DFT results

Q: What does r2SCAN-L give for orthorhombic platinum silicide?
A: The atomic volume is 15.4 Å³/atom.
In experiments on it, the volume is 14.79 Å³/atom (diffraction).

Q: What does revPBE+D3 give for KSi₂P₃ (C2/c, no. 15)?
A: The atomic volume is 21.6 Å³/atom.
In the lab, KSi2P3 (C2/c) shows a volume of 22.44 Å³/atom (296 K, diffraction).

Task: estimate the AM05 result for lanthanum tritelluride (Cmcm, no. 63).
Answer: atomic volume 32.7 Å³/atom

Task: estimate the HSE06+D3 result for alpha-calcium tetraborate.
Answer: atomic volume 9.7 Å³/atom